First-principles data

r2SCAN gives Ag2Se2O7 (No. 2) a distance to the next valence band of 0.04 eV. r2SCAN predicts that Mg3IrCu (No. 63) has an elastic constant (C11) of 172 GPa, an elastic constant (C12) of 65.1 GPa, an elastic constant (C13) of 22.3 GPa, an elastic constant (C22) of 73.1 GPa, an elastic constant (C23) of 64.5 GPa and an elastic constant (C33) of 173 GPa. r2SCAN gives Ga8Ge (Fmmm) a volume of 18.1 Å³ per atom. r2SCAN+rVV10 predicts that RbGeBr3 (rubidium germanium bromide) (No. 160) has a volume of 33.6 Å³ per atom. Measurements on RbGeBr3 (Pna21) find a volume of 34.80 Å³/atom (diffraction). r2SCAN gives ordered Zr0.75Ti0.25Rh (No. 123) an electrons per atom (filled shells, Zr 4d) of 2.9, a band centre from the Fermi level (filled shells, Zr 4d) of -2.73 eV, an electrons per atom (filled shells, Ti 3d) of 2.7, a band centre from the Fermi level (filled shells, Ti 3d) of -2.84 eV, an electrons per atom (filled shells, Rh 4d) of 8.3 and a band centre from the Fermi level (filled shells, Rh 4d) of -3.24 eV. r2SCAN+U gives CdCoTeO6 (No. 163) a mean electron effective mass of 6.20 electron masses. r2SCAN gives Ti4MoGa3 (I4/mmm) an absorption of a small sphere in water (400 to 700 nm) of 9.3 μm²/μm³ and an absorption of a small sphere in water (700 to 1350 nm) of 3.2 μm²/μm³. r2SCAN+rVV10 predicts that KCu2TeCl8 (No. 2) has a hole mass (at 8° from [10−1]) of 0.84 m_e and a hole mass (at 10° from [101]) of 3.5 m_e. r2SCAN+rVV10 predicts that C18H26MgN8O10S2 (No. 2) has a hole mass (at 25° from [101]) of 34 m_e. r2SCAN gives TiAuB (Cmcm) a volume of 12.6 Å³ per atom. r2SCAN+U+rVV10 shifted to the HSE06 gap gives Cs2VI5 (No. 42) a refractive index at long wavelengths of 1.94, an electronic permittivity of 3.77, a refractive index at 589 nm of 2.11, a birefringence at long wavelengths of 0.076, a birefringence at 589 nm of 0.111 and an onset of direct absorption at 1 per μm of 2.31 eV. r2SCAN predicts that Pd2Cu5Al (No. 55) has a states at the Fermi level of 0.24 per eV per atom.